Calculated properties

PBE+D3(BJ) run on ZrSnSe4 [P2/m] finished: density = 5.780 g cm⁻³, average nearest-neighbor distance = 2.698 angstrom, unit cell dimension a = 5.975 angstrom, lattice parameter b = 3.773 angstrom, c lattice constant = 6.706 angstrom, β (conventional cell) = 92.21 degrees
DFT (PBEsol) run on ordered Al1.75Ga0.25NP [Pm], at a pressure of 6 GPa finished: distance from P to its farthest first-shell neighbor = 2.413 angstrom, ΔV/V = -4.588 %
PBE+D3(BJ) run on MgCdZn4O6 [Cm], uniaxially strained by -2.4% along [010] finished: me* = 0.15 m_0
DFT (PBE) run on MoCr2Pb6 [C222] (remark: not the ground state; doubtful) finished: heat of formation = 0.62 eV per atom
PET-OMat-S (machine-learned potential) run on ordered Sc0.25In0.25Al0.5N [Pm] finished: atomic volume = 12.9 Å³/atom
GFN1-xTB (tight binding) run on CoPtNi2Si4 [P2_1/m], (001) in-plane biaxial strain of +0.8% (remark: doubtful: it relaxed to a cell whose proportions differ from the given one's by over 8%) finished: atomic volume = 14.1 Å³/atom
PET-MAD-S 1.6 (machine-learned potential) run on SnTi2O6 [C2], (001) in-plane biaxial strain of +1.5% finished: atomic volume = 19.1 Å³/atom
DFT (PBEsol) run on ordered Sn0.5Ge0.5 [C2/m], (010) in-plane biaxial strain of +3% finished: electronic DOS in a window of about ±0.2 eV centered on the Fermi energy = 0.458 states/eV per atom, energy relative to the unstrained structure = 14.14 meV per atom, mean in-plane normal stress in the tension-positive convention = 0.850 GPa
DFT (PBEsol) run on In2BSb3 [P-3m1], (11-20) in-plane biaxial strain of +1% (remark: doubtful) finished: energy relative to the unstrained structure = 1.469 meV per atom
r2SCAN+D3(BJ)-ATM run on Al2Ga4P3As3 [P1] finished: atomic volume = 21.3 Å³/atom
DFT (r2SCAN) run on MgMn2F10 [C2] finished: largest on-site spin moment = 2.750 μB
Stillinger-Weber (force field) run on ordered Hg0.5Cd0.5Te [F-43m] finished: atomic volume = 33.9 Å³/atom
SevenNet-l3i5 (machine-learned potential) run on Mg2TiGeO6 [R3] finished: elastic constant C44 = 69.70 GPa, polycrystalline Poisson's ratio ν (Hill average) = 0.292, longitudinal sound speed in the polycrystalline material = 7.976 km s⁻¹, aggregate shear-wave velocity VS = 4.323 km s⁻¹, Debye temperature ΘD from the average sound velocity = 659.4 K
WC run on BaCaTi2O6 [P4/mmm] (remark: doubtful: it includes the strain energy of another functional's geometry) finished: heat of formation = -3.33 eV per atom
PET-MAD-S 1.6 (machine-learned potential) run on C15 YIr2, (001) in-plane biaxial strain of +0.5% finished: atomic volume = 18.0 Å³/atom [experiment: unstrained YIr2 (Fd-3m): volume = 17.75 Å³/atom (diffraction)]
DFT (r2SCAN) run on ordered Ge0.25Si0.75O2 [P3], at a pressure of 1.5 GPa finished: atomic volume = 15.5 Å³/atom
DFT (PBE) run on RhCo3 [Pmm2], uniaxially strained by +1.5% along [001] finished: electronic DOS in a window of about ±0.2 eV centered on the Fermi energy = 1.061 states/eV per atom, average Fermi velocity = 2.852 10⁵ m/s, spin polarisation of the electronic states near the Fermi level = -35.51 %, largest on-site spin moment = 1.784 μB, energy relative to the unstrained structure = 2.156 meV per atom, longitudinal stress in uniaxial tension (+) or compression (−) = 3.884 GPa
revPBE+SOC run on simple cubic bismuth finished: electronic DOS in a window of about ±0.2 eV centered on the Fermi energy = 0.581 states/eV per atom, average Fermi velocity = 12.71 10⁵ m/s
PBE+D3(BJ) run on lanthanum oxyiodide (LaOI) [P4/nmm] finished: average high-frequency dielectric constant = 4.850, directionally averaged long-wavelength refractive index = 2.202, extraordinary minus ordinary refractive index = -0.162
bond-order (force field) run on ordered CdSe0.5Te0.5 [P3m1], (0001) in-plane biaxial strain of -1.5% finished: energy relative to the unstrained structure = 2.806 meV per atom, mean in-plane normal stress in the tension-positive convention = -1.083 GPa
DFT (PBE) run on K2BiNbO6 [Fm-3m] finished: me* = 0.25 m_0
DFT (r2SCAN) run on ordered Mg0.5Cd0.5Sn0.5Ge0.5O3 [R3] finished: me* = 0.26 m_0
HSEsol run on ordered In0.5Ga0.25Al0.25P [Cm], under biaxial strain of -3% in the (001) plane, other dimensions fixed finished: calculated E_gap = 1.92 eV [experiment: unstrained In0.5Ga0.25Al0.25P (alloy, F-43m): band gap = 2.25 eV (disordered alloy, at direct-indirect crossover composition)]
DFT (r2SCAN) run on Al4C2Ge [R3m] finished: atomic volume = 14.3 Å³/atom
DFT (r2SCAN) run on vanadium nitride (VN) [P6_3/mmc], (0001) in-plane biaxial strain of -3% finished: out-of-plane strain normal to (0001) = 1.364 %
DFT (PBEsol) run on GaAlN2 [P3m1] finished: static k value = 9.4
GFN1-xTB (tight binding) run on ordered Si0.5Ge0.25Sn0.25 [Pmm2], (001) in-plane biaxial strain of +2% (remark: without LO-TO splitting) finished: highest phonon wavenumber at q = 0 (without LO–TO splitting) = 441 cm-1
rSCAN run on PdNi9Al2 [P4/mmm] finished: electronic DOS in a window of about ±0.4 eV centered on the Fermi energy = 0.931 states/eV per atom, spin polarisation of the electronic states near the Fermi level = -55.35 %, largest on-site spin moment = 0.686 μB
r2SCAN+rVV10 run on La2MnAl8 [P4/mmm] finished: magnetization M = 0.22 μ_B/atom
HSE06@PBE run on In3Al2GaO6, sheet (remark: doubtful) finished: electron affinity χ = 4.07 eV
rSCAN run on rhombohedral BaTiO3 [R3m] (remark: doubtful: it includes the strain energy of another functional's geometry) finished: energy relative to the Pm-3m phase = -2.28 meV per atom
GFN1-xTB (tight binding) run on GaAl2As3 [I-4m2], +2% uniaxial deformation along [001], cell otherwise fixed (remark: without LO-TO splitting) finished: highest phonon wavenumber at q = 0 (without LO–TO splitting) = 345 cm-1